Relaxed structures from a DFT study of Li on Dy's site in Dy2O3 (Ia-3)

They can include metastable forms and reference structures, such as a clean host or a free molecule. Learned potentials proposed many of the starting structures, and made any amorphous part.

A periodic cell (Dy63LiO96, charge -2), relaxed in r2SCAN:
160
Lattice="-10.5989 -10.5989 0 -10.5989 0 -10.5989 0 -10.5989 -10.5989" pbc="T T T"
O -12.117 -12.014 -20.107
O -14.846 -14.395 -19.823
O -17.249 -16.923 -19.681
Dy -12.861 -10.587 -18.61
Dy -13.585 -15.893 -18.549
Dy -15.885 -13.238 -18.205
Dy -10.615 -7.962 -18.227
O -17.262 -14.845 -17.384
O -14.517 -11.639 -17.393
O -9.223 -9.543 -17.384
O -16.942 -19.688 -17.262
O -14.847 -17.388 -17.259
O -11.623 -12.092 -17.253
O -19.689 -17.251 -16.928
O -14.394 -14.521 -16.939
O -12.083 -9.227 -16.901
Dy -13.239 -18.204 -15.877
Dy -15.892 -15.89 -15.89
Dy -18.555 -13.583 -15.892
Dy -13.24 -12.89 -15.908
Dy -10.598 -10.592 -15.907
Dy -7.953 -8.284 -15.903
O -14.417 -19.824 -14.867
O -17.391 -17.261 -14.85
O -12.091 -14.519 -14.852
O -9.097 -11.972 -14.847
O -14.408 -9.224 -14.848
O -11.634 -17.382 -14.52
O -16.942 -14.393 -14.521
O -14.852 -12.092 -14.523
O -9.55 -9.098 -14.518
O -11.646 -6.798 -14.524
O -14.521 -16.94 -14.39
O -19.829 -14.852 -14.4
O -9.224 -14.847 -14.405
O -11.969 -11.638 -14.393
O -6.679 -9.554 -14.404
Dy -15.9 -18.554 -13.589
Dy -10.6 -13.248 -13.593
Dy -8.292 -10.598 -13.25
Dy -18.209 -15.884 -13.242
Dy -12.888 -15.906 -13.237
Dy -13.596 -10.598 -13.249
Dy -2.981 -10.582 -13.239
Dy -12.915 -5.297 -13.248
Dy -10.582 -18.6 -12.868
Dy -15.905 -13.241 -12.894
Dy -5.296 -13.248 -12.913
Dy -10.602 -7.948 -12.908
O -12.065 -20.032 -12.222
O -9.22 -16.883 -12.069
O -14.521 -14.85 -12.093
O -6.684 -11.653 -12.103
O -17.251 -11.63 -12.091
O -11.973 -9.555 -12.094
O -9.228 -6.351 -12.101
O -11.641 -14.386 -11.966
O -20.094 -12.159 -12.009
O -9.56 -12.091 -11.97
O -14.85 -9.096 -11.972
O -4.312 -9.123 -11.978
O -6.353 -6.792 -11.975
O -11.655 -3.819 -11.978
O -3.816 -11.98 -11.654
O -12.1 -6.68 -11.65
O -12.086 -17.238 -11.617
O -17.389 -14.524 -11.641
O -6.796 -14.522 -11.642
O -14.396 -11.966 -11.638
O -9.107 -9.227 -11.642
Dy -7.964 -18.214 -10.611
Dy -10.593 -15.903 -10.591
Dy -5.295 -15.89 -10.596
Dy -13.251 -13.592 -10.598
Dy -18.595 -12.878 -10.596
Dy -7.951 -12.907 -10.6
Dy -15.912 -10.591 -10.595
Dy -10.602 -10.598 -10.599
Dy -5.295 -10.604 -10.608
Dy -13.253 -8.289 -10.598
Dy -2.592 -8.332 -10.619
Dy -7.95 -7.606 -10.6
Dy -10.606 -5.294 -10.602
Dy -5.298 -5.305 -10.603
Dy -13.222 -2.963 -10.59
Li -10.549 -0.297 -10.452
O -12.097 -11.967 -9.557
O -6.808 -9.232 -9.56
O -14.396 -6.668 -9.551
O -3.812 -6.68 -9.564
O -9.105 -3.953 -9.569
O -9.098 -14.512 -9.539
O -17.382 -9.212 -9.541
O -9.541 -17.375 -9.212
O -14.855 -14.408 -9.228
O -16.915 -12.077 -9.226
O -6.356 -12.105 -9.225
O -11.645 -9.102 -9.228
O -1.143 -9.008 -9.15
O -9.56 -6.807 -9.23
O -11.977 -14.841 -9.092
O -9.232 -11.638 -9.105
O -3.952 -9.585 -9.113
O -14.521 -9.545 -9.1
O -6.676 -6.35 -9.107
O -11.972 -4.287 -9.115
O -9.191 -1.109 -9.058
Dy -10.601 -13.247 -8.288
Dy -5.288 -7.963 -8.312
Dy -15.902 -7.945 -8.283
Dy -10.601 -2.613 -8.318
Dy -18.238 -10.605 -7.977
Dy -8.302 -5.298 -7.956
Dy -2.995 -5.318 -7.96
Dy -8.285 -15.897 -7.944
Dy -12.912 -10.598 -7.948
Dy -7.607 -10.599 -7.95
Dy -10.601 -7.951 -7.603
Dy -5.308 -2.647 -7.616
O -14.533 -11.646 -6.804
O -9.234 -9.562 -6.808
O -11.971 -6.346 -6.79
O -1.376 -6.338 -6.789
O -6.676 -4.259 -6.804
O -9.555 -14.395 -6.668
O -11.659 -12.098 -6.682
O -6.347 -9.106 -6.68
O -4.259 -6.808 -6.678
O -9.553 -3.813 -6.674
O -12.106 -9.224 -6.351
O -3.813 -3.939 -6.354
O -6.804 -1.372 -6.353
O -6.793 -11.971 -6.346
O -9.106 -6.679 -6.347
Dy -13.255 -12.914 -5.299
Dy -10.609 -10.605 -5.289
Dy -5.297 -10.596 -5.304
Dy -7.96 -8.31 -5.292
Dy -2.647 -7.612 -5.302
Dy -10.597 -5.302 -5.294
Dy -5.308 -5.309 -5.307
Dy -0.003 -5.295 -5.296
Dy -7.956 -2.992 -5.312
Dy -5.309 0 -5.306
O -9.128 -11.977 -4.29
O -6.808 -6.678 -4.257
O -1.515 -3.94 -4.261
O -9.579 -9.109 -3.959
O -4.276 -1.512 -3.95
O -6.348 -3.81 -3.937
O -11.989 -11.659 -3.82
O -6.677 -9.563 -3.815
O -3.939 -6.35 -3.808
Dy -10.593 -13.223 -2.967
Dy -5.32 -7.958 -2.991
Dy -8.329 -10.604 -2.597
Dy -7.61 -5.3 -2.643
O -3.937 -4.259 -1.507
O -6.333 -6.782 -1.371
O -8.98 -9.131 -1.162

A periodic cell (Dy31LiO48, charge +1, atomic moments summing to 0.9 μB), relaxed in r2SCAN with forces of up to 0.56 eV/Å left:
80
Lattice="0 0 -10.5989 0 10.5989 0 10.5989 0 0" pbc="T T T"
Li 10.246 0.361 -10.57
Dy 7.939 7.633 -10.593
Dy 2.855 8.168 -10.568
O 1.173 9.707 -9.735
O 3.807 1.365 -9.558
O 6.802 3.912 -9.558
O 1.487 6.75 -9.541
O 9.004 9.155 -9.45
O 9.474 1.552 -9.202
O 1.058 3.832 -9.225
O 6.319 6.786 -9.232
O 4.207 9.086 -9.18
O 6.639 1.017 -9.121
O 3.935 4.264 -9.111
O 9.223 6.315 -9.088
Dy 5.323 2.661 -8.316
Dy 10.489 7.909 -8.341
Dy 8.311 0.011 -7.989
Dy 7.604 5.267 -7.95
Dy 3.076 0.07 -7.914
Dy 2.308 5.31 -7.948
Dy 10.582 2.615 -7.654
Dy 5.318 7.923 -7.583
O 1.372 0.95 -6.869
O 9.229 4.235 -6.806
O 3.922 6.348 -6.775
O 6.675 9.544 -6.797
O 4.254 1.464 -6.706
O 6.343 3.775 -6.671
O 1.036 6.809 -6.677
O 9.599 9.092 -6.666
O 1.514 3.908 -6.367
O 9.152 1.355 -6.301
O 6.807 6.654 -6.345
O 3.787 9.236 -6.32
Dy 2.656 2.319 -5.323
Dy 7.974 2.971 -5.301
Dy 0.016 5.253 -5.33
Dy 5.307 5.283 -5.304
Dy 2.642 7.605 -5.275
Dy 7.949 8.299 -5.334
Dy 0.001 10.592 -5.287
Dy 5.345 10.583 -5.295
O 6.808 1.36 -4.253
O 3.814 3.9 -4.276
O 9.124 6.668 -4.263
O 1.08 1.506 -3.979
O 1.497 9.189 -4.029
O 9.566 3.797 -3.932
O 4.247 6.765 -3.935
O 6.353 9.084 -3.948
O 3.95 1.048 -3.823
O 6.69 4.252 -3.804
O 1.361 6.315 -3.812
O 9.223 9.525 -3.817
Dy 10.503 7.862 -3.074
Dy 5.326 2.646 -3
Dy 2.396 0.103 -2.668
Dy 2.994 5.25 -2.67
Dy 8.297 5.267 -2.655
Dy 7.639 0.004 -2.627
Dy 5.334 7.919 -2.352
Dy 0 2.606 -2.296
O 9.19 1.103 -1.529
O 1.377 4.259 -1.487
O 6.695 6.331 -1.521
O 3.877 9.476 -1.499
O 6.307 1.464 -1.382
O 4.261 3.78 -1.387
O 9.621 6.86 -1.348
O 1.567 1.406 -1.141
O 3.844 6.617 -1.068
O 6.765 9.213 -1.059
O 9.106 3.959 -1.04
O 1.024 9.524 -0.495
Dy 5.318 0.014 -0.019
Dy 7.975 2.288 -0.015
Dy 2.646 2.984 -0.002
Dy 0.007 5.275 -0.008
Dy 5.344 5.251 -0.023

A periodic cell (Dy31LiO48, charge -2), relaxed in r2SCAN:
80
Lattice="0 0 -10.5989 0 10.5989 0 10.5989 0 0" pbc="T T T"
Dy 5.302 5.302 -10.597
Dy 7.973 7.625 -10.586
Dy 2.598 8.329 -10.586
O 6.795 3.925 -9.558
O 1.494 6.654 -9.567
O 3.81 1.381 -9.548
O 9.041 9.175 -9.491
O 9.477 1.58 -9.164
O 1.054 3.808 -9.221
O 6.348 6.794 -9.224
O 4.298 9.115 -9.221
O 6.659 1.034 -9.107
O 3.941 4.267 -9.087
O 9.221 6.312 -9.112
O 1.451 9.463 -9.005
Dy 5.308 2.644 -8.301
Dy 10.595 8 -8.323
Dy 8.332 0.012 -8.004
Dy 2.3 5.305 -7.956
Dy 7.612 5.29 -7.961
Dy 2.984 10.586 -7.964
Dy 10.589 2.634 -7.623
Dy 5.314 7.964 -7.609
O 1.382 1.052 -6.791
O 9.227 4.258 -6.79
O 3.935 6.347 -6.799
O 6.681 9.561 -6.794
O 4.27 1.512 -6.659
O 6.348 3.801 -6.666
O 1.043 6.793 -6.674
O 9.566 9.108 -6.659
O 9.117 1.38 -6.31
O 1.513 3.939 -6.333
O 6.803 6.668 -6.344
O 3.814 9.226 -6.339
Dy 0.003 0.001 -5.301
Dy 5.304 0.002 -5.299
Dy 2.645 2.299 -5.294
Dy 7.965 2.991 -5.288
Dy 0.003 5.3 -5.298
Dy 5.302 5.301 -5.299
Dy 2.641 7.61 -5.309
Dy 7.959 8.303 -5.304
O 6.795 1.376 -4.255
O 3.802 3.933 -4.252
O 9.093 6.664 -4.264
O 1.487 9.22 -4.288
O 1.035 1.493 -3.943
O 9.561 3.807 -3.923
O 4.257 6.801 -3.931
O 6.337 9.091 -3.936
O 3.926 1.042 -3.805
O 6.67 4.255 -3.8
O 1.377 6.345 -3.807
O 9.225 9.55 -3.808
Dy 5.292 2.639 -2.988
Dy 0.015 7.969 -2.974
Dy 7.625 0.012 -2.632
Dy 2.992 5.313 -2.634
Dy 8.303 5.296 -2.643
Dy 2.273 10.588 -2.597
Dy 0.01 2.598 -2.273
Dy 5.296 7.958 -2.296
O 9.169 1.115 -1.568
O 1.379 4.291 -1.487
O 6.665 6.337 -1.508
O 3.942 9.567 -1.49
O 6.313 1.487 -1.38
O 4.259 3.81 -1.373
O 9.55 6.792 -1.377
O 1.111 9.036 -1.424
O 1.576 1.438 -1.123
O 9.108 3.943 -1.034
O 3.809 6.678 -1.038
O 6.793 9.222 -1.05
Dy 5.303 0.002 0
Dy 8.002 2.276 -0.009
Dy 2.634 2.978 -0.013
Dy 0.002 5.3 0.001
Li 10.554 10.582 -0.04

A periodic cell (Dy31LiO48, charge +3, net moment 1 μB), relaxed in HSE06 with forces of up to 0.20 eV/Å left:
80
Lattice="0 0 -10.5989 0 10.5989 0 10.5989 0 0" pbc="T T T"
Dy 5.285 0.022 -10.587
Dy 10.586 5.318 -10.577
Dy 2.904 8.074 -10.575
O 1.018 9.542 -10.462
O 3.812 1.385 -9.532
O 6.853 3.894 -9.543
O 1.494 6.758 -9.474
O 9.403 10.088 -9.432
O 9.653 0.941 -9.301
O 0.957 3.776 -9.221
O 6.289 6.791 -9.242
O 4.154 9.102 -9.156
O 6.682 1.043 -9.077
O 3.918 4.276 -9.096
O 9.187 6.609 -9.04
Dy 5.322 2.686 -8.294
Dy 10.586 7.971 -8.231
Dy 3.129 0.098 -7.851
Dy 2.3 5.285 -7.932
Dy 7.607 5.307 -7.936
Dy 8.147 0.063 -7.704
Dy 0.049 2.6 -7.582
Dy 5.26 7.898 -7.564
O 1.369 0.907 -6.855
O 9.241 4.23 -6.856
O 3.874 6.327 -6.754
O 4.283 1.476 -6.656
O 6.352 3.809 -6.667
O 0.996 6.841 -6.679
O 9.496 9.098 -6.669
O 6.598 9.5 -6.732
O 1.465 3.856 -6.376
O 9.136 1.399 -6.299
O 6.773 6.646 -6.336
O 3.766 9.225 -6.291
Dy 2.663 2.31 -5.282
Dy 7.94 3.005 -5.276
Dy 5.285 5.277 -5.287
Dy 10.582 5.268 -5.317
Dy 7.919 8.245 -5.275
Dy 2.633 7.6 -5.241
Dy 0.011 10.57 -5.232
Dy 5.29 10.557 -5.21
O 6.806 1.355 -4.254
O 3.793 3.898 -4.259
O 9.112 6.652 -4.234
O 1.478 9.2 -4.075
O 1.06 1.504 -3.97
O 9.549 3.821 -3.934
O 4.246 6.783 -3.91
O 6.359 9.083 -3.893
O 3.924 1.048 -3.77
O 6.67 4.263 -3.768
O 1.347 6.303 -3.815
O 9.223 9.506 -3.801
Dy 5.313 2.647 -2.978
Dy 10.524 7.861 -3.031
Dy 2.98 5.249 -2.66
Dy 7.659 0.009 -2.633
Dy 2.355 0.087 -2.631
Dy 8.304 5.256 -2.627
Dy 0.017 2.67 -2.315
Dy 5.318 7.929 -2.336
O 9.22 1.142 -1.574
O 6.717 6.361 -1.466
O 3.897 9.483 -1.467
O 4.232 3.751 -1.372
O 1.351 4.334 -1.435
O 6.346 1.495 -1.338
O 9.562 6.85 -1.324
O 1.513 1.415 -1.122
O 3.884 6.573 -1.07
O 1.065 9.039 -1.078
O 9.103 3.943 -0.974
O 6.805 9.252 -0.99
Li 10.564 0.506 -0.373
Dy 7.845 7.591 -0.059
Dy 7.974 2.207 -0.033
Dy 2.609 2.971 -0.001
Dy 5.342 5.19 -0.014

A periodic cell (Dy31LiO48, charge +2), relaxed in HSE06:
80
Lattice="0 0 -10.5989 0 10.5989 0 10.5989 0 0" pbc="T T T"
Dy 0.003 5.279 -10.581
Dy 7.972 7.641 -10.575
Dy 8.025 2.292 -10.515
Dy 2.673 3.004 -10.525
Dy 2.792 8.242 -10.434
Li 10.47 10.508 -9.854
O 3.773 1.336 -9.615
O 6.837 3.888 -9.565
O 1.513 6.639 -9.582
O 9.069 9.199 -9.48
O 9.54 1.473 -9.176
O 1.056 3.797 -9.223
O 6.347 6.777 -9.232
O 4.331 9.085 -9.211
O 1.403 9.502 -9.204
O 6.656 1.021 -9.102
O 3.919 4.224 -9.13
O 9.241 6.31 -9.124
Dy 5.311 2.632 -8.301
Dy 0.007 7.969 -8.335
Dy 7.621 5.283 -7.964
Dy 2.958 10.576 -7.972
Dy 2.318 5.301 -7.943
Dy 8.305 10.581 -7.948
Dy 0.005 2.601 -7.621
Dy 5.328 7.914 -7.584
O 1.388 1.007 -6.788
O 9.234 4.22 -6.832
O 3.94 6.327 -6.79
O 6.677 9.531 -6.79
O 4.261 1.479 -6.705
O 6.34 3.777 -6.688
O 1.065 6.81 -6.681
O 9.598 9.083 -6.642
O 1.52 3.924 -6.353
O 9.134 1.341 -6.29
O 6.829 6.647 -6.337
O 3.779 9.22 -6.337
Dy 0.004 5.291 -5.385
Dy 2.688 2.331 -5.348
Dy 7.951 2.973 -5.336
Dy 5.316 5.277 -5.306
Dy 2.668 7.586 -5.295
Dy 7.946 8.29 -5.331
Dy 0.009 10.589 -5.303
Dy 5.319 10.592 -5.345
O 6.822 1.34 -4.259
O 9.114 6.668 -4.266
O 3.847 3.896 -4.244
O 1.523 9.182 -4.058
O 9.544 3.837 -3.981
O 1.103 1.528 -3.938
O 4.26 6.769 -3.924
O 6.338 9.094 -3.923
O 3.967 1.035 -3.799
O 6.697 4.24 -3.803
O 1.362 6.281 -3.807
O 9.242 9.524 -3.793
Dy 10.515 7.833 -3.096
Dy 5.367 2.641 -2.979
Dy 2.395 0.072 -2.761
Dy 3.022 5.26 -2.657
Dy 8.268 5.297 -2.658
Dy 7.59 10.511 -2.697
Dy 0.03 2.808 -2.448
Dy 5.275 7.922 -2.3
O 9.531 0.943 -1.557
O 1.416 4.169 -1.496
O 6.685 6.344 -1.514
O 3.761 9.51 -1.452
O 6.514 1.47 -1.385
O 4.27 3.733 -1.355
O 9.643 6.856 -1.361
O 0.11 0.235 -1.182
O 1.197 1.17 -1.056
O 9.116 3.886 -1.108
O 6.751 9.209 -1.069
O 3.819 6.629 -1.032
Dy 5.339 0.017 -0.009
Dy 5.347 5.267 -0.013

A periodic cell (Dy31LiO48, charge +1, net moment 1 μB), relaxed in HSE06 with forces of up to 0.23 eV/Å left:
80
Lattice="0 0 -10.5989 0 10.5989 0 10.5989 0 0" pbc="T T T"
Dy 5.304 0.014 -10.594
Dy 2.635 2.981 -10.593
Dy 7.941 7.625 -10.579
Dy 2.829 8.125 -10.595
O 0.781 9.538 -10.49
O 3.809 1.374 -9.524
O 6.814 3.909 -9.544
O 1.481 6.771 -9.494
O 9.049 9.119 -9.419
O 9.536 1.537 -9.222
O 1.064 3.84 -9.212
O 6.312 6.799 -9.221
O 4.112 9.093 -9.159
O 6.659 1.013 -9.1
O 3.949 4.271 -9.084
O 9.213 6.287 -9.066
Dy 5.335 2.665 -8.302
Dy 10.463 7.851 -8.291
Dy 8.343 0.008 -7.987
Dy 2.323 5.31 -7.925
Dy 7.59 5.266 -7.925
Dy 3.121 0.098 -7.841
Dy 10.59 2.629 -7.638
Dy 5.312 7.937 -7.57
O 1.377 0.946 -6.868
O 9.233 4.245 -6.794
O 3.928 6.36 -6.759
O 6.684 9.557 -6.789
O 4.282 1.484 -6.662
O 6.346 3.78 -6.649
O 1.041 6.808 -6.647
O 9.608 9.092 -6.643
O 9.146 1.361 -6.31
O 1.52 3.908 -6.349
O 6.807 6.668 -6.331
O 3.81 9.247 -6.286
Dy 2.664 2.325 -5.293
Dy 7.975 2.973 -5.284
Dy 0.017 5.266 -5.304
Dy 5.314 5.294 -5.285
Dy 2.647 7.616 -5.254
Dy 7.96 8.305 -5.309
Dy 0.006 10.591 -5.268
Dy 5.363 10.585 -5.255
O 3.814 3.908 -4.26
O 6.826 1.359 -4.223
O 9.128 6.678 -4.245
O 1.502 9.214 -4.076
O 1.075 1.52 -3.961
O 9.564 3.811 -3.924
O 4.253 6.779 -3.912
O 6.365 9.083 -3.919
O 3.945 1.049 -3.787
O 6.688 4.256 -3.786
O 1.367 6.331 -3.785
O 9.233 9.538 -3.797
Dy 5.331 2.646 -2.978
Dy 10.53 7.892 -3.032
Dy 2.999 5.258 -2.66
Dy 7.655 0.006 -2.599
Dy 2.358 0.108 -2.631
Dy 8.301 5.287 -2.637
Dy 0.009 2.643 -2.299
Dy 5.336 7.931 -2.331
O 9.207 1.133 -1.539
O 1.381 4.289 -1.472
O 6.687 6.337 -1.503
O 3.88 9.494 -1.474
O 6.308 1.466 -1.353
O 4.257 3.777 -1.371
O 9.587 6.84 -1.34
O 1.521 1.412 -1.086
O 1.004 9.069 -1.101
O 9.112 3.962 -1.019
O 3.848 6.611 -1.048
O 6.769 9.218 -1.022
Li 10.422 0.637 -0.119
Dy 7.985 2.28 -0.001
Dy 5.348 5.24 -0.007
Dy 0.006 5.281 0.001

A periodic cell (Dy31LiO48), relaxed in HSE06 with forces of up to 0.19 eV/Å left:
80
Lattice="0 0 -10.5989 0 10.5989 0 10.5989 0 0" pbc="T T T"
Dy 0.002 5.278 -10.582
Dy 7.926 7.624 -10.584
O 1.113 9.573 -9.955
O 3.826 1.382 -9.563
O 6.825 3.912 -9.557
O 1.519 6.697 -9.535
O 8.946 9.165 -9.458
O 9.524 1.523 -9.201
O 1.055 3.822 -9.202
O 6.303 6.786 -9.227
O 4.199 9.098 -9.184
O 6.654 1.024 -9.104
O 3.952 4.28 -9.087
O 9.232 6.339 -9.075
Dy 10.531 7.986 -8.426
Dy 5.328 2.664 -8.311
Dy 8.321 0.011 -7.979
Dy 3.055 0.078 -7.952
Dy 2.309 5.31 -7.93
Dy 7.607 5.283 -7.948
Dy 10.587 2.616 -7.632
Dy 5.309 7.938 -7.579
O 1.369 0.949 -6.863
O 9.228 4.245 -6.804
O 3.924 6.36 -6.77
O 6.67 9.553 -6.788
O 4.246 1.467 -6.704
O 6.348 3.782 -6.662
O 1.033 6.845 -6.691
O 9.623 9.097 -6.681
O 9.141 1.359 -6.283
O 1.506 3.918 -6.33
O 6.816 6.66 -6.334
O 3.763 9.252 -6.342
Dy 2.647 2.296 -5.303
Dy 7.975 2.983 -5.284
Dy 0.001 5.307 -5.321
Dy 5.303 5.289 -5.299
Dy 2.622 7.631 -5.273
Dy 7.977 8.301 -5.328
Dy 0.017 10.579 -5.268
Dy 5.317 10.582 -5.28
O 6.799 1.361 -4.255
O 3.807 3.899 -4.276
O 9.134 6.701 -4.216
O 1.06 1.504 -3.956
O 6.362 9.079 -3.954
O 1.495 9.209 -4.039
O 9.571 3.822 -3.931
O 4.241 6.785 -3.946
O 3.924 1.034 -3.788
O 6.68 4.255 -3.792
O 1.351 6.354 -3.787
O 9.236 9.526 -3.798
Dy 5.314 2.638 -2.992
Dy 10.538 7.917 -2.954
Dy 2.989 5.265 -2.673
Dy 7.641 0.007 -2.628
Dy 2.332 0.084 -2.555
Dy 8.308 5.277 -2.636
Dy 5.332 7.923 -2.353
Dy 0.008 2.619 -2.279
O 9.21 1.083 -1.538
O 1.37 4.312 -1.481
O 6.68 6.329 -1.52
O 3.924 9.494 -1.498
O 6.32 1.473 -1.371
O 4.254 3.778 -1.385
O 9.565 6.806 -1.333
O 1.559 1.477 -1.116
O 3.848 6.608 -1.093
O 6.777 9.213 -1.068
O 9.106 3.94 -1.024
O 1.003 9.232 -0.813
Dy 5.323 0.002 -0.012
Li 10.38 0.3 -0.039
Dy 8.007 2.26 -0.005
Dy 2.631 2.998 -0.001
Dy 5.341 5.243 -0.027
Dy 2.82 8.164 0.001

A periodic cell (Dy31LiO48, charge -2), relaxed in HSE06:
80
Lattice="0 0 -10.5989 0 10.5989 0 10.5989 0 0" pbc="T T T"
Li 0.015 0.038 -10.557
Dy 7.97 7.628 -10.594
Dy 2.593 8.33 -10.595
O 6.797 3.919 -9.566
O 1.495 6.661 -9.568
O 3.809 1.378 -9.548
O 9.031 9.177 -9.496
O 9.504 1.555 -9.187
O 1.051 3.81 -9.223
O 6.345 6.791 -9.233
O 4.283 9.112 -9.226
O 6.66 1.033 -9.104
O 3.937 4.261 -9.092
O 9.225 6.314 -9.113
O 1.411 9.511 -9.052
Dy 5.307 2.643 -8.299
Dy 10.592 8.01 -8.337
Dy 8.33 0.007 -8.007
Dy 2.301 5.308 -7.959
Dy 7.612 5.285 -7.968
Dy 2.967 10.59 -7.974
Dy 10.588 2.627 -7.632
Dy 5.312 7.963 -7.617
O 1.376 1.053 -6.791
O 9.226 4.25 -6.796
O 3.934 6.347 -6.805
O 6.677 9.563 -6.799
O 4.261 1.51 -6.663
O 6.348 3.796 -6.666
O 1.033 6.796 -6.682
O 9.567 9.103 -6.661
O 6.801 6.664 -6.352
O 3.806 9.227 -6.351
O 9.108 1.375 -6.317
O 1.508 3.938 -6.34
Dy 10.597 0.001 -5.3
Dy 2.642 2.3 -5.294
Dy 7.962 2.985 -5.286
Dy 5.298 5.299 -5.302
Dy 10.595 5.298 -5.304
Dy 2.633 7.613 -5.317
Dy 7.954 8.296 -5.31
Dy 5.296 10.598 -5.302
O 6.789 1.369 -4.255
O 3.794 3.935 -4.252
O 9.085 6.657 -4.267
O 1.487 9.224 -4.291
O 1.032 1.496 -3.939
O 9.563 3.801 -3.923
O 4.248 6.802 -3.938
O 6.334 9.088 -3.942
O 3.918 1.034 -3.803
O 6.661 4.25 -3.799
O 1.368 6.344 -3.813
O 9.219 9.545 -3.813
Dy 5.285 2.634 -2.988
Dy 0.007 7.968 -2.975
Dy 7.629 0.008 -2.631
Dy 2.983 5.315 -2.637
Dy 8.295 5.288 -2.646
Dy 2.263 10.589 -2.593
Dy 0.002 2.59 -2.269
Dy 5.289 7.956 -2.306
O 9.174 1.103 -1.567
O 1.374 4.281 -1.492
O 6.658 6.336 -1.514
O 3.941 9.569 -1.498
O 6.311 1.488 -1.377
O 4.249 3.806 -1.374
O 9.544 6.787 -1.383
O 1.115 9.02 -1.434
O 1.551 1.414 -1.094
O 6.787 9.219 -1.056
O 9.103 3.94 -1.032
O 3.802 6.678 -1.037
Dy 5.3 0 -0.002
Dy 8.005 2.265 -0.012
Dy 2.627 2.969 -0.01
Dy 0 5.301 -0.004
Dy 5.299 5.297 -0.003

A periodic cell (Dy31LiO48, charge -1, net moment 1 μB), relaxed in HSE06 with forces of up to 0.17 eV/Å left:
80
Lattice="0 0 -10.5989 0 10.5989 0 10.5989 0 0" pbc="T T T"
O 6.796 3.924 -9.565
O 3.819 1.385 -9.538
O 1.481 6.698 -9.545
O 9.127 9.172 -9.513
O 9.518 1.542 -9.216
O 1.056 3.824 -9.229
O 6.338 6.813 -9.239
O 4.154 9.102 -9.215
O 6.661 1.021 -9.108
O 3.942 4.268 -9.094
O 9.206 6.29 -9.116
O 1.433 9.463 -8.98
Dy 5.322 2.658 -8.306
Dy 10.51 7.886 -8.282
Dy 2.311 5.303 -7.952
Dy 7.595 5.286 -7.955
Dy 8.343 10.595 -8.019
Dy 3.057 0.071 -7.895
Dy 10.588 2.634 -7.646
Dy 5.299 7.962 -7.615
O 1.38 1.038 -6.82
O 9.225 4.255 -6.802
O 3.931 6.356 -6.798
O 6.675 9.563 -6.81
O 4.279 1.522 -6.651
O 6.347 3.797 -6.667
O 1.036 6.783 -6.666
O 9.56 9.089 -6.661
O 6.787 6.671 -6.355
O 9.109 1.37 -6.342
O 1.508 3.928 -6.346
O 3.819 9.243 -6.33
Dy 5.322 0.001 -5.279
Dy 2.639 2.309 -5.283
Dy 7.964 2.981 -5.295
Dy 0 5.285 -5.292
Dy 5.298 5.298 -5.3
Dy 2.636 7.617 -5.303
Dy 7.951 8.293 -5.31
Dy 10.594 10.596 -5.305
O 3.796 3.928 -4.256
O 9.088 6.658 -4.268
O 1.485 9.23 -4.285
O 6.805 1.371 -4.241
O 1.03 1.497 -3.948
O 9.556 3.796 -3.926
O 4.252 6.799 -3.935
O 6.346 9.09 -3.933
O 3.923 1.039 -3.8
O 6.663 4.25 -3.802
O 1.372 6.346 -3.808
O 9.22 9.552 -3.815
Dy 5.291 2.637 -2.985
Dy 0.003 7.968 -2.98
Dy 2.985 5.299 -2.653
Dy 8.293 5.291 -2.651
Dy 2.265 0 -2.601
Dy 7.63 0.005 -2.626
Dy 0.005 2.606 -2.281
Dy 5.306 7.95 -2.317
O 9.183 1.097 -1.553
O 1.375 4.281 -1.494
O 6.667 6.343 -1.51
O 3.945 9.555 -1.508
O 6.303 1.476 -1.365
O 4.251 3.805 -1.373
O 9.547 6.789 -1.381
O 1.103 9.036 -1.422
O 1.53 1.41 -1.086
O 3.801 6.669 -1.054
O 9.104 3.94 -1.036
O 6.789 9.224 -1.037
Li 10.426 0.219 -0.194
Dy 2.616 8.27 -0.091
Dy 7.993 2.275 -0.009
Dy 2.626 2.969 -0.011
Dy 0 5.292 -0.019
Dy 5.306 5.295 -0.007
Dy 7.974 7.634 -0.004
Dy 5.29 10.596 -0.004
